DFT results

Compound  Symmetry  System  Functional  Result  lab value
C15 Mo2Hf  -  Zr_Hf, 1 in 8  DFT (PBEsol)  a-axis length 7.494 Å; ⟨d⟩ from the doped site to its 16 NNs 3.146 Å; atomic volume change ΔΩ/Ω_0 0.221 %  -
Al2Zr5C3  C2/m, #12  N_C (site 1 of 2), 1 in 9  DFT (PBEsol)  a-axis length 5.707 Å; unit-cell parameter b 3.294 Å; c-axis lattice parameter 17.20 Å; ⟨d⟩ from the doped site to its 6 NNs 2.287 Å; atomic volume change ΔΩ/Ω_0 -0.712 %  -
HfTa2ZrSi4  Pmm2  -  r2SCAN meta-GGA  a-axis length 3.041 Å; unit-cell parameter b 8.507 Å; c-axis lattice parameter 5.220 Å  -
IrBa2O4  I4/mmm, #139  -  DFT-LDA  a-axis length 3.945 Å; c-axis lattice parameter 13.06 Å  a = 4.03, c = 13.333 Å (K2NiF4-type layered perovskite, tetragonal)
Heusler Co2MnSi  Fm-3m, #225  -  DFT (PBEsol)  a-axis length 5.577 Å; mass per unit volume 7.694 g/cm³; mean NN distance 2.415 Å; shortest interatomic distance d_min 2.415 Å  a = 5.67 Å (L21)
AuLiI4  P21/c, #14  -  PBE+D3(BJ)  a-axis length 7.056 Å; unit-cell parameter b 4.263 Å; c-axis lattice parameter 14.29 Å  a = 7.1, b = 4.339 Å (diffraction, on the paper's own axes)
CuPt-ordered GaAs0.5Sb0.5  R3m, #160  S_As, 1 in 7  DFT (PBE)  a-axis length 4.262 Å; c-axis lattice parameter 20.62 Å; ⟨d⟩ from the doped site to its 4 NNs 2.566 Å; atomic volume change ΔΩ/Ω_0 0.636 %  -
Au3CuSn4  P-3m1  -  DFT (PBEsol)  a-axis length 4.278 Å; c-axis lattice parameter 10.82 Å; mass per unit volume 10.94 g/cm³; mean NN distance 2.720 Å; shortest interatomic distance d_min 2.589 Å  -
Nb2PdS6  C2/m, #12  -  rev-vdW-DF2  a-axis length 11.87 Å; unit-cell parameter b 3.258 Å; c-axis lattice parameter 9.958 Å; mass per unit volume 4.642 g/cm³; mean NN distance 2.413 Å; lattice angle β of the conventional cell 115.8 degrees  -
Ga5N2PAs2  Cm, #8  -  DFT (PBE)  a-axis length 19.14 Å; unit-cell parameter b 3.691 Å; c-axis lattice parameter 5.198 Å; lattice angle β of the conventional cell 105.7 degrees  -
PbYPSe  P4/mmm, #123  -  DFT (PBE)  a-axis length 4.185 Å; c-axis lattice parameter 5.962 Å  -
CsKMnH6  F-43m  -  DFT (PBEsol)  a-axis length 8.519 Å  -
Nb2AsP  Imm2  -  DFT (PBE)  a-axis length 3.385 Å; unit-cell parameter b 3.433 Å; c-axis lattice parameter 11.60 Å; mass per unit volume 7.186 g/cm³; mean NN distance 2.567 Å; shortest interatomic distance d_min 2.540 Å  -
wurtzite AlN  P63mc  In substituting for Al, 1 in 18  DFT (PBEsol)  a-axis length 3.135 Å; c-axis lattice parameter 5.030 Å; ⟨d⟩ from the doped site to its 4 NNs 2.102 Å; atomic volume change ΔΩ/Ω_0 2.349 %  -
α-SnS  Pnma  Pb substituting for Sn, 1 in 16  r2SCAN meta-GGA  a-axis length 11.42 Å; unit-cell parameter b 3.968 Å; c-axis lattice parameter 4.539 Å; ⟨d⟩ from the doped site to its 3 NNs 2.769 Å; atomic volume change ΔΩ/Ω_0 0.437 %  -
KO3  I4/mcm  Rb substituting for K (site 2 of 2), 1 in 8  DFT (PBE)  a-axis length 8.886 Å; c-axis lattice parameter 7.231 Å; ⟨d⟩ from the doped site to its 8 NNs 3.003 Å; atomic volume change ΔΩ/Ω_0 2.209 %  -